Simulation summary

| Crystal | Symmetry | System | Theory | Remark | Magnetic moment per atom [Bohr magnetons per atom] | experiment |
|---|---|---|---|---|---|---|
| R-phase bismuth iron oxide | - | - | PBEsol+SOC | - | 0.00 | BiFeO3 (perovskite): saturation moment per atom = 0.01 μB (in a saturating field, 5 K, weak ferromagnetism of canted antiferromagnet, epitaxial film, SQUID magnetometry) |
| tetragonal ZnMnSi | P4/nmm | - | HSE06 hybrid DFT | not the ground state; doubtful: the cell isn't fully relaxed | 1.25 | - |
| triclinic CuZrF6 (copper(II) hexafluorozirconate) | P-1 | - | r2SCAN meta-GGA | - | 0.12 | - |
| tetragonal CrCoFe6 | I4/mmm | - | OFR2 | doubtful | 1.68 | - |
| trigonal W3Cr3C2N4 | P3m1 | using the Nb3Cr3C2N4 cell parameters | TPSS | - | 0.55 | - |
| orthorhombic AgTlMnTe2 | F222 | external pressure of 1.5 GPa | HSE06 hybrid DFT | - | 0.00 | - |
| tetragonal Zr6FeNi | I4/mmm | - | WC | - | 0.06 | - |
| tetragonal AmOCl (americium(III) oxychloride) | P4/nmm | - | DFT (PBEsol) | - | 2.00 | - |
| tetragonal LaFe2CoC | P4/mmm | - | rVV10 | doubtful: the result may owe much to the strain of another method's geometry | 0.38 | - |
| trigonal KNiGaF6 | P312 | magnetic ordering: UUD | LDA (VWN) | - | 0.07 | - |
| Hg2CuTi-type Mn2CoGe | - | biaxially strained by -2.25% in the (001) plane | HSE06 hybrid DFT | doubtful: the run may have ended in a false, metastable or unconverged electronic or spin state | 2.25 | unstrained Mn2CoGe (F-43m): saturation moment per atom = 0.7475 μB (polycrystal, 5 K, SQUID) |
| MnAu4Cd3 | I4/mmm | - | DFT (PBEsol) | - | 0.51 | - |
| trigonal BiCo2F9 | P321 | - | rSCAN | - | 0.67 | - |
| orthorhombic Fe3Pd3Pt2 | Pmmm | - | BEEF-vdW | - | 1.35 | - |
| InNi5 | P-62m | - | DFT (PBEsol) | - | 0.22 | - |
| rhombohedral ScHf2Fe9 | R-3m | - | vdW-DF2 | - | 0.94 | - |